Calculated properties

Compound  Symmetry  System  Functional  Result  experiment
ordered Al₀.₅Ga₀.₅SbO₄  P2  -  r2SCAN+rVV10  computed smallest valence-to-conduction band gap at the same k-point 2.721 eV  -
Ni2In-type CaH₂  -  P63/mmc symmetry prior to optimization  LDA  computed smallest valence-to-conduction band gap at the same k-point 1.863 eV  -
ordered In₀.₂₅Al₀.₇₅N  Amm2  under biaxial strain of +3% in the (001) plane  HSE12  computed smallest valence-to-conduction band gap at the same k-point 3.526 eV  -
RaGa₂H₆  R3m  -  HSE06+D3(BJ)  computed smallest valence-to-conduction band gap at the same k-point 3.220 eV  -
ordered Al₀.₈Ga₀.₂Sb₀.₈As₀.₂  Imm2  -  GW (G₀W₀@r2SCAN)  computed smallest valence-to-conduction band gap at the same k-point 1.477 eV  -
TiSiO4  Cmmm  +4.5% shear strain between [010] and [001]  HSE06  computed smallest valence-to-conduction band gap at the same k-point 2.644 eV  -
α-V₂O₅  -  -  LDA  computed smallest valence-to-conduction band gap at the same k-point 2.026 eV  smallest direct gap 2.3 eV (powder, diffuse reflectance)
RuSn4P4  P1  -  rSCAN  computed smallest valence-to-conduction band gap at the same k-point 0.896 eV  -
ordered Zn₁.₅Cd₀.₅OS  C2  under biaxial strain of +1% in the (001) plane  HSE03  computed smallest valence-to-conduction band gap at the same k-point 1.889 eV; total energy per atom referenced to zero strain 1.186 meV per atom; mean in-plane stress (negative in compression) 1.140 GPa  -
AgInRuH₆  P312  -  r²SCAN  computed smallest valence-to-conduction band gap at the same k-point 1.827 eV  -
ordered Cs₀.₅Rb₀.₅SnF₃  Pm  constrained to the CsRbGe₂F₆ lattice  GW (G₀W₀@r2SCAN)  computed smallest valence-to-conduction band gap at the same k-point 4.132 eV  -
Ca₂SrZr₂O₇  I4/mmm  -  r2SCAN+D3(BJ)  computed smallest valence-to-conduction band gap at the same k-point 3.980 eV  -
GaPbIO₆  P312  biaxially strained by +1% in the (0001) plane, cell otherwise fixed  LDA  computed smallest valence-to-conduction band gap at the same k-point 2.008 eV  -
InAl₂P₂Sb  Imm2  -  SCAN+rVV10  computed smallest valence-to-conduction band gap at the same k-point 0.467 eV  -
10H-SiC  P3m1  -0.5% uniaxial strain along [0001]  GLLB-SC  computed smallest valence-to-conduction band gap at the same k-point 4.443 eV  unstrained SiC (cubic, F-43m): smallest direct gap 6.0 eV (300 K)
TlScTe₂  R3m  -  HISS  computed smallest valence-to-conduction band gap at the same k-point 1.767 eV; directionally averaged hole effective mass (harmonic mean) 0.207 m_e  -